With PET-MAD-S 1.6 (machine-learned potential), we obtain for hexagonal HfNbAlC (space group P-6m2, hexagonal) a volume of 15.4 A^3/atom.

Calculations on rhombohedral Zr3Mo2N5 (space group R-3m, rhombohedral) with PBEsol yield a volume of 11.0 A^3/atom.

With MACE-MPA-0 (machine-learned potential), we obtain for C2Si3 (space group Imm2) a volume of 12.2 A^3/atom.

With PBEsol, we obtain for tetragonal HfZrSe4 (space group P4/nbm, tetragonal) a volume of 23.1 A^3/atom.

Calculations on hexagonal MoVS4 (space group P-6m2, hexagonal) (at a pressure of 0.5 GPa) with vdW-DF-cx yield a volume of 17.0 A^3/atom.

In the lab, unstrained SiC (P63mc) shows a volume of 10.34 Å³/atom (diffraction). With PBE, we obtain for 2H-silicon carbide ((0001) in-plane biaxial strain of +0.75%) a volume of 10.7 A^3/atom.

Calculations on trigonal PtNi2Fe3 (space group P3m1, trigonal) with EAM (force field) yield a volume of 11.5 A^3/atom.

With LDA, we obtain for cubic MgZnSe2 (space group Fd-3m, cubic) a volume of 19.1 A^3/atom.

Calculations on SnSi3Ge4 (space group Amm2) (-1.2% biaxial strain in the (010) plane) with MACE-MPA-0 (machine-learned potential) yield a volume of 23.0 A^3/atom.

With PBE, we obtain for orthorhombic Cr2HfSi2 (space group Pbcm, orthorhombic) a volume of 13.9 A^3/atom.

Experiment gives CoFe (Pm-3m) a volume of 11.66 Å³/atom (diffraction). Calculations on orthorhombic CoFe (space group Imma, orthorhombic) (starting from the Imma phase) with PET-OMat-S (machine-learned potential) yield a volume of 11.4 A^3/atom.

Calculations on trigonal Rb4HfPtBr12 (space group P-3m1, trigonal) with PBEsol yield a volume of 33.3 A^3/atom.